Volume: calculated and measured

### LuMn6Ge6 (P6/mmm)
| source | value | notes |
|---|---|---|
| measured | 14.62 Å³/atom | diffraction |
| measured | 14.62 Å³/atom | diffraction |
| measured | 14.75 Å³/atom | diffraction |
| PBE | 14.39 Å³/atom | calculated |
| r2SCAN | 14.35 Å³/atom | calculated |

### Ca5Ge3O11 (P-1)
| source | value | notes |
|---|---|---|
| measured | 13.60 Å³/atom | diffraction |
| r2SCANh | 13.59 Å³/atom | calculated |
| r2SCAN+rVV10 | 13.45 Å³/atom | calculated |
| r2SCAN | 13.67 Å³/atom | calculated |

### BaLa2ZnS5 (I4/mcm)
| source | value | notes |
|---|---|---|
| measured | 24.20 Å³/atom | diffraction |
| PBE | 24.5 Å³/atom | calculated |
| HSE06 | 24.27 Å³/atom | calculated |
| r2SCAN | 24.36 Å³/atom | calculated |

### C5H10ErNO8 (P21)
| source | value | notes |
|---|---|---|
| measured | 9.14 Å³/atom | 290 K, diffraction |
| r2SCAN+rVV10 | 8.77 Å³/atom | calculated |

### NaNb3Te4O16 (P21/m)
| source | value | notes |
|---|---|---|
| measured | 14.08 Å³/atom | diffraction |
| r2SCAN | 14.23 Å³/atom | calculated |

### RbErO2 (R-3m)
| source | value | notes |
|---|---|---|
| measured | 16.66 Å³/atom | diffraction |
| MACE-MPA-0+D3(BJ) (machine-learned potential) | 16.73 Å³/atom | calculated |
| r2SCAN | 16.6 Å³/atom | calculated |
| PBEsol | 16.45 Å³/atom | calculated |

### C6H15NO4 (C2)
| source | value | notes |
|---|---|---|
| measured | 8.24 Å³/atom | 173 K, diffraction |
| r2SCAN+rVV10 | 7.81 Å³/atom | calculated |

### Heusler Ni2TaGa
| source | value | notes |
|---|---|---|
| measured | 13.05 Å³/atom | diffraction |
| LDA | 12.52 Å³/atom | calculated |
| r2SCAN | 12.98 Å³/atom | calculated |
| PBEsol | 12.87 Å³/atom | calculated |

### C6H9Cl3O3 (P21)
| source | value | notes |
|---|---|---|
| measured | 11.90 Å³/atom | 123 K, diffraction |
| r2SCAN+rVV10 | 11.43 Å³/atom | calculated |

### alpha-TcCl3
| source | value | notes |
|---|---|---|
| measured | 24.70 Å³/atom | 140 K, diffraction |
| r2SCAN+rVV10 | 24.98 Å³/atom | calculated |

### Eu2GeS4 (P21/m)
| source | value | notes |
|---|---|---|
| measured | 24.56 Å³/atom | diffraction |
| r2SCAN | 24.38 Å³/atom | calculated |
| r2SCAN+rVV10 | 24.37 Å³/atom | calculated |

### 4H-PbI2
| source | value | notes |
|---|---|---|
| measured | 41.84 Å³/atom | diffraction |
| r2SCAN+D3(BJ) | 43.02 Å³/atom | calculated |
| LDA | 39.13 Å³/atom | calculated |
| HSE06+D3 | 40.33 Å³/atom | calculated |

### Cr2B3 (Cmcm)
| source | value | notes |
|---|---|---|
| measured | 8.10 Å³/atom | diffraction |
| LDA | 7.47 Å³/atom | calculated |
| PBEsol | 7.65 Å³/atom | calculated |
| HSE06 | 7.582 Å³/atom | calculated |

### Ba2Gd(CO3)2F3 (Pbcn)
| source | value | notes |
|---|---|---|
| measured | 14.06 Å³/atom | diffraction |
| r2SCAN | 14.07 Å³/atom | calculated |

### CeCo3B2 (P6/mmm)
| source | value | notes |
|---|---|---|
| measured | 11.23 Å³/atom | diffraction |
| HSE06 | 11.66 Å³/atom | calculated |
| PBE0 | 11.59 Å³/atom | calculated |
| r2SCAN | 10.98 Å³/atom | calculated |

### KEuGe2O6 (C2/c)
| source | value | notes |
|---|---|---|
| measured | 14.78 Å³/atom | 293 K, diffraction |
| r2SCAN | 14.87 Å³/atom | calculated |